ordered W0.5Mo0.5O3 (P4/mmm, no. 123), P = 12 GPa
functional: PBE
electronic density of states near the Fermi level (within about 0.2 eV): 0.091 states/eV per atom

ordered Sc0.5Ga0.25Al0.25N (R3m, no. 160), P = 9 GPa
functional: PBE
cell length a: 3.048 Å
lattice parameter c: 29.63 Å
density ρ: 5.070 g/cc
average distance from each atom to its closest neighbor: 2.131 Å
minimum first-shell distance around Al: 2.084 Å
maximum distance from Al to its first-shell neighbors: 2.085 Å

ordered In0.5Ga0.5S0.25Se0.75 (P3m1, no. 156), -1% (0001) biaxial strain
functional: PBE+D4
calculated E_gap: 0.53 eV

RuMn3O8 (Pm, no. 6), +1.6% [100] uniaxial strain, lateral dimensions fixed
functional: PBEsol
remark: not the ground state; doubtful
electronic density of states near the Fermi level (within about 0.4 eV): 0.258 states/eV per atom
spin polarization near the Fermi level: 33.69 %
largest on-site spin moment: 2.472 μB

Hg2P3Cl (C2/c, no. 15)
functional: PBEsol
cell length a: 7.858 Å
length of lattice vector b: 8.821 Å
lattice parameter c: 7.583 Å
density ρ: 6.770 g/cc
average distance from each atom to its closest neighbor: 2.412 Å
lattice angle β of the conventional cell: 98.72 deg
observed: a = 7.834, b = 8.844 Å (crystal structure refinement, on the paper's own axes)

CaCuH3 (Pm-3m, no. 221)
functional: PBE
remark: without LO-TO splitting
maximum zone-center phonon frequency (no LO-TO splitting): 1156 cm⁻¹

TiVO4 (I-4m2, no. 119)
functional: LDA
remark: doubtful: it includes the strain energy of another functional's geometry
ΔEf: -3.11 eV per atom

antifluorite Li2Te, P = 0.5 GPa
functional: r²SCAN
hole conductivity effective mass (directional harmonic mean): 0.493 m₀

KGdCo2O6 (P4/mmm, no. 123)
functional: MACE-MPA-0 (machine-learned potential)
lowest q = 0 optical phonon frequency ν_opt (minus sign if imaginary): -60.30 cm⁻¹

NbTe2, 2D sheet
functional: PBE
electronic density of states near the Fermi level (within about 0.2 eV): 1.033 states/eV per atom
average in-plane Young's modulus Y2D: 53.57 N/m

ordered Mg0.5Zn0.5O (P3m1, no. 156), P = 5 GPa
functional: PBE
cell volume per atom: 11.8 Å³ per atom

P-AuBr
functional: SevenNet-0+D3(BJ) (machine-learned potential)
cell volume per atom: 27.2 Å³ per atom
observed: volume = 28.02 Å³/atom (diffraction)

MoTe2, 2D sheet, under an in-plane biaxial strain of +1%
functional: PBEsol
energy relative to the unstrained structure: 2.089 meV atom⁻¹
average in-plane stress (tensile positive): 1.069 N/m

LuNbO2Se2 (P-4m2, no. 115)
functional: PBE
remark: doubtful
electronic density of states near the Fermi level (within about 0.2 eV): 0.304 states/eV per atom

SiZrO4 (Cmmm)
functional: PBEsol
lowest q = 0 optical phonon frequency ν_opt (minus sign if imaginary): 135.6 cm⁻¹

RhCo3Ni4Al8 (P4/mmm, no. 123), strained +1.5% in shear between [110] and [001]
functional: PBEsol
electronic density of states near the Fermi level (within about 0.4 eV): 0.505 states/eV per atom